At the LDA level, GaAl2Sb3 (P3m1, no. 156) shows a theoretical direct gap Eg,dir of 0.374 eV.
According to PBE0@PBE, HfGeO4 (hafnium germanate) (Pmmm, no. 47) has a theoretical direct gap Eg,dir of 3.413 eV.
At the HSE06 level, a sheet of HfSSe shows a theoretical direct gap Eg,dir of 1.455 eV.
According to PBEsol, PbTeO3 (lead tellurite) (P2_1/m, no. 11) has a theoretical direct gap Eg,dir of 2.159 eV.
According to PBE0@PBE, SnSi2O6 (C2) (at 16 GPa) has a theoretical direct gap Eg,dir of 6.049 eV.
According to GW (G0W0 from PBE), α-tin selenide (+2.4% shear deformation between [001] and [100]) has a theoretical direct gap Eg,dir of 1.135 eV. In the lab, unstrained SnSe (orthorhombic (GeS-type, Pnma)) shows a smallest direct gap of 1.07 eV (single crystal, 20 K, photoreflectance).
According to HSE06, a nanosheet of GaTe (gallium telluride) (+1.6% in-plane biaxial strain) has a theoretical direct gap Eg,dir of 2.029 eV.
At the HSE06@PBE level, Nb2O5 (niobium pentoxide) (Cmmm, no. 65) shows a theoretical direct gap Eg,dir of 4.071 eV. As measured, Nb2O5 (orthorhombic, Pbam) has a band gap of 3.5 eV.
According to PBEsol, Nowotny–Juza LiMgAs (+1.5% [001] uniaxial strain) has a theoretical direct gap Eg,dir of 1.461 eV.
At the PBEsol level, Cd2ZnTe3 (I-4m2) shows a theoretical direct gap Eg,dir of 0.750 eV.
At the PBE+rVV10L level, ScGe2SbTe5 (P3m1, no. 156) shows a theoretical direct gap Eg,dir of 0.425 eV.
According to PBE0@PBE, a nanosheet of Sb2SeTe2 (uniaxial strain of -1.5% parallel to the shortest primitive vector) has a theoretical direct gap Eg,dir of 1.692 eV.
At the HSE06@PBE level, a nanosheet of ordered Sn0.25Ge0.75Se (+1.6% in-plane biaxial strain) shows a theoretical direct gap Eg,dir of 1.682 eV.
At the GW (G0W0 from PBE) level, Mg3P2 (P-3m1) shows a theoretical direct gap Eg,dir of 2.531 eV. In the lab, Mg3P2 (Ia-3) shows a band gap of 1.6 eV (approximate value).
According to GW (G0W0 from LDA), ordered Cs0.5Rb0.5Cl (P4/mmm, no. 123) (+2% (001) biaxial strain) has a theoretical direct gap Eg,dir of 7.234 eV.
At the PBE level, Li2BiNbO6 (P4/m, no. 83) (under 8 GPa) shows a theoretical direct gap Eg,dir of 0.596 eV.